As measured, Cs2S (Pnma) has a volume of 39.93 Å³/atom (diffraction).
Task: estimate the r2SCAN+rVV10 result for anticotunnite cesium sulfide.
Answer: volume 39.0 Å³/atom

Q: What does r2SCAN give for Sn<sub>6</sub>As<sub>2</sub>P<sub>3</sub>S [Cmmm]?
A: The density is 6.03 g/cm³, the energy above competing phases is 61 meV/atom and the states at Fermi level is 0.36 per eV per atom.